At the HSE06 level, the Zr₂AgIn (110) surface [P4/mmm, #123] (6.6 Å thick film) shows a computed band gap of 0.00 eV. According to WC, the SrRh₂Bi₂ (100) surface [P2₁/m, #11] (9.6 Å thick film) has a computed band gap of 0.00 eV. At the HSE06 level, Ti₄Ni₅Ag₃Al₄ [P4̄3m, #215] shows a computed band gap of 0.00 eV. At the PBEsol level, Sr2MoW3S12 [C2] shows a computed band gap of 0.48 eV. According to PBEsol, the cubic BaF₂ (110) surface (8.7 Å thick film) has a computed band gap of 5.79 eV. In experiments on bulk BaF2 (Fm-3m), the band gap is 10.6 eV (probably a direct gap, at 298 K, by two-photon absorption). According to HSE06, NbW2S3Te3 [Cm] has a computed band gap of 0.00 eV. At the HISS level, the Ti₂NbMoC₄ (112̄0) surface [R3̄m, #166] (6.1 Å thick film) shows a computed band gap of 0.00 eV. At the evGW@r2SCAN level, CaCrF5 [C2/c] shows a computed band gap of 8.83 eV. According to SOGGA, the La₂BiS (112̄0) surface [R3̄m, #166] (10.9 Å thick film) has a computed band gap of 0.00 eV. At the LDA level, Cr6N2AsP [I-42m] shows a computed band gap of 0.00 eV. At the HSE06 level, the RaCa₂Sb₂ (101̄1) surface [P3̄m1, #164] (11.9 Å thick film) shows a computed band gap of 1.88 eV. At the PBEsol+DMFT level, KRb₂MoSe₄ [I4̄2m, #121] shows a computed band gap of 0.00 eV. According to r2SCAN+SOC, the (100) surface of LaRhPdSbAs [P4/nmm] (8.9 Å film) has a computed band gap of 0.00 eV. According to PBEsol, Mn₂PtNi₉ [Cmmm, #65] has a computed band gap of 0.00 eV. At the HSE06 level, a thin (010)-oriented layer of Tl₄InI₅ (approximately 10 Å thick, with Na on the outermost In sites) shows a computed band gap of 2.62 eV. According to HISS, KAgF3 [Pnma] has a computed band gap of 0.00 eV.